At the r2SCAN+SOC level, GaAl3P3N (Amm2) shows an energy of formation of -0.61 eV/atom.
According to optB88-vdW, TaTiSi (I4/mmm) (remark: doubtful: it includes the strain energy of another functional's geometry) has an energy of formation of -0.51 eV/atom.
At the r²SCAN level, Ca3Ga2Sb4 (C2/c) shows an energy of formation of -0.78 eV/atom.
According to HSE, Y3Au2Ag (P4/mmm) has an energy of formation of -0.72 eV/atom.
According to GGA-PBEsol, NaAgF6 (R-3) has an energy of formation of -1.31 eV/atom.
At the LAK level, Ag2HgBr2I2 (P1) (remark: doubtful: it includes the strain energy of another functional's geometry) shows an energy of formation of -0.58 eV/atom.
At the PET-MAD-S 1.6 (machine-learned potential) level, wurtz-stannite MgCu2SiSe4 shows an energy of formation of -0.64 eV/atom.
According to GGA-PBEsol, In2B5P3As4 (R3m) has an energy of formation of 0.10 eV/atom.
According to HSE, SrPd2In (R-3m) has an energy of formation of -0.79 eV/atom.
At the PET-MAD-S 1.6 (machine-learned potential) level, LaNbS4 (C2/c) shows an energy of formation of -1.64 eV/atom.
At the HSE level, SrNiO3 (P63mc) shows an energy of formation of -1.73 eV/atom.
At the WC level, AuZn2Ga (P4/mmm) shows an energy of formation of -0.13 eV/atom.
According to SOGGA, Rb2CdCl2Br2 (I4/mmm) has an energy of formation of -1.55 eV/atom.
According to r²SCAN, C2GeSi7 (Imm2) has an energy of formation of 0.28 eV/atom.
At the rSCAN level, Au3TaS3Te (R3m) (remark: doubtful: it includes the strain energy of another functional's geometry) shows an energy of formation of -0.40 eV/atom.
According to AM05, RbZn5 (P6/mmm) (remark: doubtful: it includes the strain energy of another functional's geometry) has an energy of formation of 0.15 eV/atom.
According to AM05, Na2ScInI4Br2 (P-1) (remark: doubtful: it includes the strain energy of another functional's geometry) has an energy of formation of -1.24 eV/atom.
According to GGA-PBEsol, AlRuGa (Pmmm) has an energy of formation of -0.40 eV/atom.
According to GGA-PBEsol, PtTiCu2 (Cmmm) has an energy of formation of -0.21 eV/atom.
According to PBEsol+D3(BJ), As4Se5 (P2_1/m) (remark: doubtful: it includes the strain energy of another functional's geometry) has an energy of formation of 0.05 eV/atom.
According to rVV10, HfPt2S2Se4 (C2/m) has an energy of formation of -0.73 eV/atom.
At the RPA@r2SCAN level, TaPt (Pmma) shows an energy of formation of -0.66 eV/atom.
At the HSE level, LaZnHfAs3 (P2_1/m) shows an energy of formation of -1.10 eV/atom.
According to LDA, InGaAl3N5 (R3m) (remark: doubtful: it includes the strain energy of another functional's geometry) has an energy of formation of -1.32 eV/atom.
According to HSE, BeCdSn2Sb2As2 (Fmm2) has an energy of formation of -0.12 eV/atom.
At the HSE level, Rh2CuZn3 (Cmmm) shows an energy of formation of -0.49 eV/atom.
According to PET-OMat-S (machine-learned potential), Hf3Zr3AuSn (R3) has an energy of formation of -0.33 eV/atom.
At the r²SCAN level, MgHg2Pb2S5 (Imm2) shows an energy of formation of -0.58 eV/atom.
When GaSb (F-43m) is measured, the formation enthalpy is -42 kJ/mol, or -0.22 eV/atom (298 K, thermochemical tables). At the PET-OMAD-S (machine-learned potential) level, zinc-blende GaSb (F-43m) shows an energy of formation of -0.13 eV/atom.
At the PET-OMat-S (machine-learned potential) level, CoAg2SnSe4 (I-4) (remark: not the ground state) shows an energy of formation of -0.21 eV/atom.
At the PBEsol+SOC level, ZrPtZn (P-62m) (remark: doubtful: it includes the strain energy of another functional's geometry) shows an energy of formation of -0.81 eV/atom.
According to SevenNet-0 (machine-learned potential), Pt3S8 (R-3) (remark: doubtful: it relaxed to a cell whose proportions differ from the given one's by over 8%) has an energy of formation of -0.22 eV/atom.